Task: estimate the PBEsol result for α-Ta₂C (P3̄m1, no. 164) ((0001)-plane biaxial strain: -2.4%).
Answer: electronic density of states near the Fermi level (within about 0.2 eV) 0.222 states/eV per atom, direction-averaged Drude plasma frequency 3.695 eV, intraband plasma energy for polarisation parallel to the basal plane 3.667 eV, ωp ∥ c 3.751 eV, ρ0λ averaged over transport directions 22.21 10⁻¹⁶ Ω m² and product of resistivity and electron mean free path in the ab plane 22.28 10⁻¹⁶ Ω m²

Task: estimate the optB88-vdW result for Ti (P6/mmm, no. 191) ((0001)-plane biaxial strain: -1.5%).
Answer: electronic density of states near the Fermi level (within about 0.2 eV) 1.009 states/eV per atom, ⟨vF⟩ 2.418 10⁵ m/s, direction-averaged Drude plasma frequency 3.563 eV, intraband plasma energy for polarisation parallel to the basal plane 3.564 eV, ωp ∥ c 3.561 eV and ρ0λ averaged over transport directions 12.24 10⁻¹⁶ Ω m²
When unstrained Ti (P63/mmc) is measured, the plasma energy is 2.52 eV (Drude fit by eye to infrared optical constants).